CdV2O6 (C2/m); PBEsol; density: 4.111 g/cm3; ⟨d_NN⟩: 1.767 Å; unit cell dimension a: 10.06 Å; lattice parameter b: 3.578 Å; unit-cell parameter c: 7.116 Å; lattice angle β of the conventional cell: 101.8 ° [experiment: density = 4280 kg/m³, a = 9.359, b = 3.568, c = 6.98 Å (crystal structure determination, on the paper's own axes)]
VPtTe₄ (P2/m), applied [100]–[010] shear of +6.75%; PBE+D3(BJ); ⟨d_NN⟩: 2.679 Å; shortest V–X distance (X in the first shell): 2.688 Å; maximum first-shell bond length around vanadium: 2.734 Å
AgInCl₄ (C2/m), biaxially strained by -1.5% in the (100) plane; LDA; E(ε) − E(0): 2.261 meV/atom; average in-plane stress (tensile positive): -1.050 GPa
Ru2IrNi (Pmm2), +0.5% uniaxial strain along [100]; PBEsol; unit cell dimension a: 2.697 Å; lattice parameter b: 4.190 Å; unit-cell parameter c: 4.574 Å; density: 14.55 g/cm3; ⟨d_NN⟩: 2.574 Å; shortest Ir–X distance (X in the first shell): 2.561 Å
CoNiSi₄ (R3̄m), +1.5% [112̄0] uniaxial strain, lateral dimensions fixed; r2SCAN (remark: doubtful: it includes the strain energy of another functional's geometry); E(ε) − E(0): 8.588 meV/atom
Nd₃Co₂Si₃ (Cmcm); PBE; mean atomic volume: 20.0 Å³ per atom
BiSb₃S₆, atomically thin sheet, -0.8% equibiaxial in-plane strain; MACE-MPA-0 (machine-learned potential) (remark: doubtful: it relaxed to a cell whose proportions differ from the given one's by over 8%); E(ε) − E(0): 0.393 meV/atom; mean normal membrane stress (tension positive): -0.268 N/m
YAlN₂ (P4̄m2); PBE; formation energy: -1.19 eV atom⁻¹
ordered Ba₀.₅Sr₀.₅ZrO₃ (P4/mmm); PET-OMAD-S (machine-learned potential); mean atomic volume: 14.3 Å³ per atom
MgCdZnO3 (Cm), +4.5% shear strain between [010] and [001]; PBEsol; E(ε) − E(0): 4.296 meV/atom; shear component of the stress tensor: 2.342 GPa
rock salt LaAs (Fm3̄m), P = 1 GPa; PBE; mean atomic volume: 29.3 Å³ per atom [experiment: LaAs (Fm-3m) at ambient pressure: volume = 28.72 Å³/atom (diffraction)]
VW₃ (Cmmm), biaxially strained by -1% in the (001) plane; PBEsol; unit cell dimension a: 3.080 Å; lattice parameter b: 4.391 Å; unit-cell parameter c: 8.799 Å; density: 16.81 g/cm3; ⟨d_NN⟩: 2.647 Å; shortest W–X distance (X in the first shell): 2.635 Å